First-principles data

Calculations on Ni4B3 [Pnma, orthorhombic] (-1% (001) biaxial strain) with r2SCAN yield a calculated band gap Eg of 0.0 eV.

With PBEsol+D3, we obtain for lonsdaleite (C) a me* of 0.37 m_e. Measurements on C (diamond, Fd-3m) find an electron mass of 0.386 m_e (single crystal, conductivity, time-resolved cyclotron resonance).

Calculations on wurtzite GaN [P63mc] with PBEsol yield a mean clamped-ion dielectric constant of 6.066 and a static refractive index n(0) averaged over directions of 2.463. In experiments on it, the electronic permittivity is 5.4 (wurtzite) and the refractive index is 2.33 (wurtzite, visible range).

Calculations on NiSi [Pmmn] (+3.6% biaxial strain in the (001) plane) with PBE yield a lattice parameter a of 3.140 Å, a b of 3.397 Å, a cell length c of 4.633 Å, a volumetric mass density of 5.832 g/cc, a nearest-neighbor distance averaged over all atoms of 2.314 Å and a distance from nickel to the closest atom in its first coordination shell of 2.314 Å. In the lab, NiSi (Pmmn) shows a = 3.027 Å (powder XRD, on the paper's own axes). In the lab, unstrained NiSi (Pnma) shows a density of 5.927 g/cm³ (X-ray).

Calculations on Hf3VS8 [P2/m, monoclinic] (-1% uniaxial deformation along [010]) with PBE+D3(BJ) yield a longest center-to-vertex distance in the V coordination polyhedron of 2.426 Å and an average Poisson strain of 0.185 %.

Calculations on CuNi3 [Pm-3m, cubic] with LDA (VWN) (remark: doubtful) yield a DOS within ~0.2 eV of EF of 1.307 states/eV per atom, an average vF of 2.437 10⁵ m/s and a degree of spin polarisation around EF of -45.72 %.

Calculations on InSb [P4/mmm, tetragonal] (keeping the BiSb lattice) with PET-OMat-S (machine-learned potential) (remark: without LO-TO splitting) yield a highest phonon wavenumber at q = 0 (without LO–TO splitting) of 82 cm^-1. Experimentally, unstrained InSb (zincblende, F-43m) has a highest zone-centre phonon of 179.6 cm⁻¹ (300 K, polarized micro-Raman).

Calculations on SrHfCO [P3m1, trigonal] with MACE-MPA-0 (machine-learned potential) yield a Hill-averaged shear modulus GH of 22.54 GPa, a VRH Young's modulus of 63.02 GPa, an elastic constant C11 of 143.7 GPa, an elastic constant C12 of 82.21 GPa, an elastic constant C13 of 76.79 GPa and an elastic constant C33 of 170.2 GPa.

Calculations on tsumgallite (HGaO2) (+1.5% uniaxial deformation along [010]) with MACE-MPA-0 (machine-learned potential) yield a V/N of 9 Å3/atom. When unstrained HGaO2 (Pnma) is measured, the volume is 8.22 Å³/atom (293 K, diffraction).

Calculations on ordered Ba0.5Sr0.5TiO3 [Pm, monoclinic] with TPSS yield a calculated band gap Eg of 2.0 eV. In experiments on Ba0.5Sr0.5TiO3 (alloy, Pm-3m), the optical gap is 3.96 eV (film).

With HSE06@PBE, we obtain for Sr2AlTaO6 [P4/mmm, tetragonal] a calculated Eg^dir of 3.564 eV.

Calculations on 2H-WSe2 (+1.2% (0001) biaxial strain) with GFN1-xTB (tight binding) yield an E(ε) − E(0) of 3.374 meV/atom and a mean in-plane stress (negative in compression) of 2.343 GPa.

With PBE+D3(BJ), we obtain for VSnTe4 [P2/m, monoclinic] a ΔHf of -0.2 eV atom⁻¹.

With PBEsol, we obtain for SbCoS3 [P4mm, tetragonal] (at 5 GPa) a calculated band gap Eg of 0.0 eV.

Calculations on HfTiWN3 [P3m1, trigonal] with PET-OMAD-S (machine-learned potential) yield a lowest optical phonon frequency at Γ (imaginary shown as negative) of 102.4 cm^-1.

With PBE, we obtain for ordered WGe0.5Si0.5O4 [Pmmm, orthorhombic] a DOS within ~0.4 eV of EF of 0.326 states/eV per atom.

With r2SCAN, we obtain for ZnScAlO4 [Imma, orthorhombic] (keeping the ZnGaAlO4 lattice) a nearest-neighbor distance averaged over all atoms of 1.913 Å and an average Sc-site bond length (6 nearest neighbors) of 2.035 Å.

Calculations on Pb2ZrSnO6 [Cm] with HSE06@PBE yield a calculated band gap Eg of 3.7 eV.

Calculations on rock salt NbC [Fm-3m, cubic] with LDA yield a volumetric mass density of 8.017 g/cc, a nearest-neighbor distance averaged over all atoms of 2.215 Å, a lattice parameter a of 4.430 Å and an average Nb-site bond length (6 nearest neighbors) of 2.215 Å. As measured, it has a density of 7.6 g/cm³ (rock-salt) and a = 4.47 Å (fcc, 298 K).

With r2SCAN, we obtain for HfNbTi2O8 [Pmmm, orthorhombic] (-2.4% (001) biaxial strain) a DOS within ~0.4 eV of EF of 0.368 states/eV per atom, an E(ε) − E(0) of 26.81 meV/atom and a mean in-plane stress (negative in compression) of -16.23 GPa.

Calculations on a sheet of MoReS3Se (under an in-plane biaxial strain of -1%) with PBE (remark: doubtful) yield a work function of 4.2 eV.

Calculations on Bi3Sb [R3m, rhombohedral] (+1% (0001) biaxial strain) with PBEsol yield a strain along the (0001) plane normal of -1.145 %.

Calculations on FeCo2NiB2 [Cm, monoclinic] (-1% (001) biaxial strain) with PET-OMat-S (machine-learned potential) yield an E(ε) − E(0) of 2.356 meV/atom and a mean in-plane stress (negative in compression) of -4.351 GPa.

Calculations on Cd2NF [R-3m, rhombohedral] (under uniaxial strain of +1.5% in the [0001] direction, other dimensions fixed) with RPBE yield a calculated band gap Eg of 0.0 eV. In the lab, unstrained Cd2NF (alloy, Fm-3m) shows an optical gap of 2.48 eV (298 K, UV-vis diffuse reflectance).

With PBE, we obtain for ordered LiTa0.5Nb0.5O3 [R-3, rhombohedral] (-1.5% (0001) biaxial strain) a lowest optical phonon frequency at Γ (imaginary shown as negative) of -97.43 cm^-1.

With r2SCAN, we obtain for Y3Sc3FeSb2 [Amm2] (-1% uniaxial strain along [010]) a DOS within ~0.2 eV of EF of 0.906 states/eV per atom, an E(ε) − E(0) of 0.614 meV/atom and a uniaxial normal stress (compression negative) of -0.822 GPa.

Calculations on IrCuAl3 [P3m1, trigonal] (-1.2% (10-10) biaxial strain) with PBE yield a calculated band gap Eg of 0.0 eV.

With PBE, we obtain for TiMoN [C2, monoclinic] a volumetric mass density of 7.176 g/cc, a nearest-neighbor distance averaged over all atoms of 2.047 Å, a lattice parameter a of 5.979 Å, a b of 8.151 Å, a cell length c of 5.997 Å and an interaxial angle β in the conventional cell of 90.82 degrees.

Calculations on Ba2BiTaO6 [P4/mmm, tetragonal] (at 2.5 GPa) with PBE yield a DOS within ~0.2 eV of EF of 0.085 states/eV per atom.

With r2SCAN, we obtain for Ag5CuSn2 [Pmm2, orthorhombic] a lattice parameter a of 4.733 Å, a b of 5.894 Å, a cell length c of 5.189 Å, a volumetric mass density of 9.639 g/cc, a nearest-neighbor distance averaged over all atoms of 2.890 Å and a distance from tin to the closest atom in its first coordination shell of 2.879 Å.

With PBEsol, we obtain for PbRuO3Te [Amm2, orthorhombic] a volumetric mass density of 8.037 g/cc, a nearest-neighbor distance averaged over all atoms of 2.131 Å, a lattice parameter a of 3.106 Å, a b of 6.453 Å, a cell length c of 9.974 Å and an average Te-site bond length (2 nearest neighbors) of 2.881 Å.

With PBEsol, we obtain for CsPbI3 [I4/mcm] (+1.2% uniaxial strain along [100]) a me* of 0.17 m_e.